## CrRuIrGa in F-43m, (110) surface, 6.3 Å film
r²SCAN results
remark: not the ground state; doubtful
surface energy σ: 2.41 J/m^2

## beryllium zinc telluride (Be3Zn4Te7) in R3m
HSE06 results
calculated max. energy gap near EF: 2.571 eV
calculated ε(lowest unoccupied) − ε(highest occupied): 2.571 eV

## wolframite NiWO4, aluminum substitutional on tungsten, 12.5% Al
HSE06 results
remark: not the ground state
calculated max. energy gap near EF: 1.479 eV
calculated ε(lowest unoccupied) − ε(highest occupied): 0.129 eV
total spin magnetic moment of the cell: 13 Bohr magnetons
maximum atom-resolved spin moment: 1.696 Bohr magnetons
lab value: undoped NiWO4 (monoclinic wolframite, P2/c): band gap = 3.0 eV (powder, 300 K, optical absorption)

## MgW4Ir5 in P4/mmm, (110) surface, 3.9 Å film
rev-vdW-DF2 results
remark: doubtful: it includes the strain energy of another functional's geometry
surface energy σ: 3.27 J/m^2

## Hf6CN in P-31c
HSE03 results
D(E) averaged from about 0.4 eV below to about 0.4 eV above EF: 0.580 states/eV per atom

## intermetallic BaMg2Ag4Zn in R-3m
GGA-PBEsol results
remark: without LO-TO splitting
maximum zone-center phonon frequency (no LO-TO splitting): 246 cm-1

## hafnium zirconium titanium nitride (HfZr2Ti4N7) in R3m
MGGAC results
D(E) averaged from about 0.4 eV below to about 0.4 eV above EF: 0.376 states/eV per atom

## ScHf2NiCu2Al3 in Amm2, (010) surface, 16.7 Å film
r²SCAN+rVV10 results
remark: doubtful: it includes the strain energy of another functional's geometry
surface energy σ: 2.48 J/m^2

## Sc2Hf3N4 in P-3m1, (10-10) surface, 11.0 Å film
HSE06 results
calculated Eg: 0.00 eV

## intermetallic TaNb8 in I4/mmm, neutral nitrogen interstitial defect, 27-atom cell
HSE12 results
remark: doubtful
D(E) averaged from about 0.4 eV below to about 0.4 eV above EF: 0.898 states/eV per atom

## hafnium niobium carbide (HfNb5C4) in P-1, neutral carbon vacancy (next to 1 Hf and 5 Nb), 30-atom cell
HSE06 results
D(E) averaged from about 0.4 eV below to about 0.4 eV above EF: 0.385 states/eV per atom

## radium cadmium phosphide (RaCd2P2) in I4/mmm, (101) surface plane, 12.2 Å film
sX-LDA results
remark: doubtful: it includes the strain energy of another functional's geometry
surface energy σ: 0.70 J/m^2

## intermetallic Pd3NiGa4 in R3, manganese substitutional on nickel, 1 in 4
PET-OMat-S (machine-learned potential) results
substitution energy: 0.78 eV

## Mg8SiGe3O16 in Pm
GGA-PBEsol results
electron effective mass m*: 0.39 m_0

## yttrium bismuth sulfide (Y4BiS3) in Cmmm
r²SCAN results
D(E) averaged from about 0.4 eV below to about 0.4 eV above EF: 0.365 states/eV per atom

## Y8CTe3S3 in R-3m, selenium substitutional on sulfur, 1 in 6
r²SCAN+SOC results
remark: doubtful: it includes the strain energy of another functional's geometry
substitution energy: 0.62 eV

## beta-CuCNS in P63mc, indium substitutional on copper, 1 in 18
HSE06 results
substitution energy: 1.04 eV

## Ni3GeSi2 in P21/m, (001) surface, 7.9 Å film
rev-vdW-DF2 results
D(E) averaged from about 0.2 eV below to about 0.2 eV above EF: 0.474 states/eV per atom

## Rb5Co2O4 in P-1, Ir substituting for Co (3-fold site), 1 in 8
GGA-PBEsol results
total spin magnetic moment of the cell: 18 Bohr magnetons
maximum atom-resolved spin moment: 2.137 Bohr magnetons

## lithium lanthanum arsenide (Li3LaAs2) in P-3m1, (10-10) surface plane, 7.5 Å film
r²SCAN+D3(BJ) results
valence band maximum below the vacuum level: 3.82 eV

## Rb3TaSe3Te in Cmc21
LDA results
electron effective mass m*: 0.97 m_0

## intermetallic Au2CuSn3 in Cmcm, (110) surface plane, 8.3 Å film
GGA-PBEsol results
electron work function: 4.45 eV

## indium titanium oxide (In2Ti2O7) in C2/m, sulfur substitutional on oxygen (2-fold site), 1 in 21
SOGGA11 results
remark: doubtful: it includes the strain energy of another functional's geometry
substitution energy: 3.43 eV

## stannite-type Cu2CdSnTe4, cobalt substitutional on copper, 1 in 8
PBE0-1/3 results
remark: doubtful: the moment doesn't fit the electron count, so bands are partly filled on this k-mesh
calculated max. energy gap near EF: 0.997 eV
calculated ε(lowest unoccupied) − ε(highest occupied): 0.000 eV
total spin magnetic moment of the cell: 2.75 Bohr magnetons
maximum atom-resolved spin moment: 2.623 Bohr magnetons

## intermetallic TiTaW4 in Cmmm
TM results
D(E) averaged from about 0.2 eV below to about 0.2 eV above EF: 0.701 states/eV per atom

## intermetallic Ti2VPd in Ama2
PET-OMAD-S (machine-learned potential) results
volume: 14.8 Å³ per atom

## ZrNi3Ge2 in P63/mmc, (10-10) surface, 6.8 Å film
HSE06 results
calculated Eg: 0.00 eV

## UTcC2 in Pnma, (001) surface, 5.5 Å film
GGA-PBEsol results
surface energy σ: 3.04 J/m^2

## cation-ordered rock-salt Li3NbO4, tin substitutional on niobium, 1 in 4
r²SCAN results
substitution energy: 7.12 eV

## Bi2Se2ClI in P3m1, tellurium substitutional on iodine, 1 in 4
DD-r²SCANH results
calculated max. energy gap near EF: 0.857 eV
calculated ε(lowest unoccupied) − ε(highest occupied): 0.000 eV
total spin magnetic moment of the cell: 1 Bohr magnetons
maximum atom-resolved spin moment: 0.380 Bohr magnetons

## rhodium iridium telluride (RhIr2Te6) in C2/m, antimony substitutional on iridium, 1 in 12
r²SCAN results
D(E) averaged from about 0.4 eV below to about 0.4 eV above EF: 0.314 states/eV per atom

## Ti6CSb2 in Fm-3m, (101) surface plane, 14.3 Å film
HSE06 results
electron work function: 4.07 eV